{"formula": "NiAl3", "sg": "P-6m2", "xc": "DFT-PBEsol", "volume [Å3/atom]": 14}
{"formula": "rock-salt NaBr", "sg": "Fm-3m, No. 225", "xc": "DFT-PBE", "volume [Å3/atom]": 28, "experiment": "volume = 26.65 Å³/atom (305 K, diffraction)"}
{"formula": "wurtzite AlN", "sg": "P63mc", "case": "-0.75% uniaxial strain along [11-20]", "xc": "DFT-PBEsol", "volume [Å3/atom]": 10, "experiment": "unstrained AlN (P63mc): volume = 10.43 Å³/atom (diffraction)"}
{"formula": "InSc2N3", "sg": "Immm, No. 71", "xc": "DFT-PBEsol", "volume [Å3/atom]": 12}
{"formula": "ZnHgP", "sg": "F-43m, No. 216", "xc": "DFT-PBEsol", "volume [Å3/atom]": 20}
{"formula": "CsCl-type PdMg", "case": "+1% biaxial strain in the (001) plane", "xc": "EAM (force field)", "volume [Å3/atom]": 18, "experiment": "unstrained PdMg (Pm-3m): volume = 15.19 Å³/atom (diffraction)"}
{"formula": "NaAsCO", "sg": "R3m, No. 160", "xc": "SevenNet-l3i5 (machine-learned potential)", "volume [Å3/atom]": 33}
{"formula": "MoNi", "sg": "Pm-3m, No. 221", "xc": "DFT-r2SCAN", "volume [Å3/atom]": 13}
{"formula": "HfSiC2", "sg": "P3m1, No. 156", "xc": "PET-MAD-S 1.6 (machine-learned potential)", "volume [Å3/atom]": 13}
{"formula": "Al2GaN3", "sg": "I4/mmm, No. 139", "case": "-2.25% biaxial strain in the (100) plane", "xc": "CHGNet 0.3.0 (machine-learned potential)", "volume [Å3/atom]": 9}
{"formula": "antifluorite Rb2S", "sg": "Fm-3m, No. 225", "case": "+0.8% biaxial strain in the (001) plane", "xc": "MS2", "volume [Å3/atom]": 39, "experiment": "unstrained Rb2S (Fm-3m): volume = 37.31 Å³/atom (diffraction)"}
{"formula": "3C-SiC", "sg": "F-43m, No. 216", "xc": "AM05", "volume [Å3/atom]": 10, "experiment": "volume = 10.35 Å³/atom (diffraction)"}
{"formula": "zinc-blende SiGe", "sg": "F-43m", "case": "+0.5% biaxial strain in the (001) plane", "xc": "PET-OMat-S (machine-learned potential)", "volume [Å3/atom]": 22}
{"formula": "δ-TiH2", "sg": "Fm-3m, No. 225", "case": "-3% biaxial strain in the (001) plane", "xc": "DFT-PBEsol", "volume [Å3/atom]": 7, "experiment": "unstrained TiH2 (Fm-3m): volume = 7.42 Å³/atom (diffraction)"}
{"formula": "TiHfC", "sg": "R3m, No. 160", "xc": "DFT-PBEsol", "volume [Å3/atom]": 14}
{"formula": "AlSb", "xc": "PBE+SOC", "volume [Å3/atom]": 30, "experiment": "volume = 28.86 Å³/atom (diffraction)"}
{"formula": "BeTe", "sg": "F-43m, No. 216", "case": "at 4 GPa", "xc": "GFN1-xTB (tight binding)", "volume [Å3/atom]": 21}
{"formula": "ZnKP", "sg": "P-6m2, No. 187", "xc": "PET-MAD-S 1.6 (machine-learned potential)", "volume [Å3/atom]": 24, "experiment": "ZnKP (P63/mmc): volume = 24.48 Å³/atom (diffraction)"}
{"formula": "NbTi3N4", "sg": "P4/mmm, No. 123", "xc": "r²SCAN+D3(BJ)-ATM", "volume [Å3/atom]": 10}
{"formula": "TlMgLi2", "sg": "Fm-3m, No. 225", "xc": "DFT-r2SCAN", "volume [Å3/atom]": 19, "experiment": "volume = 19.68 Å³/atom (diffraction)"}
{"formula": "Al2InNAs2", "sg": "I-4m2, No. 119", "xc": "PET-OMat-S+D3(BJ) (machine-learned potential)", "volume [Å3/atom]": 19}
{"formula": "TaHfN", "sg": "P4/nmm", "xc": "DFT-PBEsol", "volume [Å3/atom]": 14}
{"formula": "ScGaAl2N4", "sg": "P4mm", "xc": "MACE-MPA-0+D3(BJ) (machine-learned potential)", "volume [Å3/atom]": 10}
{"formula": "hexagonal-diamond Ge", "sg": "P63/mmc", "xc": "DFT-PBE", "volume [Å3/atom]": 24, "experiment": "Ge (Fd-3m): volume = 22.64 Å³/atom (298 K, diffraction)"}
{"formula": "B2 AlRh", "sg": "Pm-3m, No. 221", "case": "at 3 GPa", "xc": "DFT-PBEsol", "volume [Å3/atom]": 13}
{"formula": "cubic BP", "case": "+0.8% uniaxial strain along [001]", "xc": "DFT-PBEsol", "volume [Å3/atom]": 12, "experiment": "unstrained BP (F-43m): volume = 11.68 Å³/atom (diffraction)"}
{"formula": "double perovskite WMgBa2O6", "case": "at 2.5 GPa", "xc": "DFT-PBEsol", "volume [Å3/atom]": 13, "experiment": "WMgBa2O6 (Fm-3m) at ambient pressure: volume = 13.32 Å³/atom (diffraction)"}
{"formula": "rock-salt LiCl", "sg": "Fm-3m, No. 225", "case": "+3% biaxial strain in the (110) plane", "xc": "PET-MAD-S 1.6 (machine-learned potential)", "volume [Å3/atom]": 18, "experiment": "unstrained LiCl (Fm-3m): volume = 17.00 Å³/atom (diffraction)"}
{"formula": "δ′-LiAl3", "sg": "Pm-3m", "xc": "DFT-PBE", "volume [Å3/atom]": 16}
{"formula": "AlTa", "sg": "P4/mmm, No. 123", "xc": "DFT-PBEsol", "volume [Å3/atom]": 16}
{"formula": "Ga3P2As", "sg": "I-4m2, No. 119", "xc": "DFT (LDA)", "volume [Å3/atom]": 20}
{"formula": "BaGaGeH", "sg": "P3m1", "xc": "DFT-PBEsol", "volume [Å3/atom]": 20}